Computed values

Compound & Space group & System & experiment & Theory & Calculated Eg [eV] \\
\hline
MnNi6Al & #123 & - & - & r²SCAN & 0.00 \\
Er3GaO & #221 & - & - & HSE06 & 0.00 \\
infinite-layer CaCuO2 & - & +1.8% shear deformation between [001] and [100] & unstrained CaCuO2 (P4/mmm): band gap = 1.5 eV & HSE06 & 0.00 \\
C4H7I2NTe2 & Cc & - & - & PBEsol & 1.62 \\
alpha-N & #205 & -3.6% [110] uniaxial strain & N2 (Pa-3): optical gap = 8.5 eV (film, 6 K, VUV absorption) & DD-RSH-CAM & 14.88 \\
L21 VNi2Al & - & - & band gap = 0 eV (Heusler, a metal, no gap) & HSE06 & 0.00 \\
CoCu4Al7 & #35 & at a pressure of 16 GPa & - & PBEsol & 0.00 \\
C10H10Au2Cl2N2Se2 & P-1 & - & - & B1WC & 3.05 \\
Pb2Cd2HgSe5 & #8 & - & - & PBEsol & 0.84 \\
Rh3Pb2S2 & #166 & biaxial ε∥ = +0.8%, (0001) plane & - & TPSS & 0.00 \\
Cd4HgSTe4 & Cm & - & - & r2SCANh & 1.15 \\
ordered In0.75Ga0.25P0.25As0.75 & #156 & biaxial ε∥ = -1.5%, (0001) plane & - & HSE06 & 0.65 \\
C3H9IGe & #11 & using the C3H9ISn cell parameters & - & HSE06+D3(BJ) & 5.16 \\
Hf3TaS2Te5Se & #6 & biaxial ε∥ = -1.5%, (010) plane & - & HSE06+D3(BJ) & 0.00 \\
Fe6Ga2N & #123 & +2.4% biaxial strain parallel to (001), zero out-of-plane strain & - & HSE06 & 0.00 \\
FeIr8 & #139 & - & - & PBEsol & 0.00 \\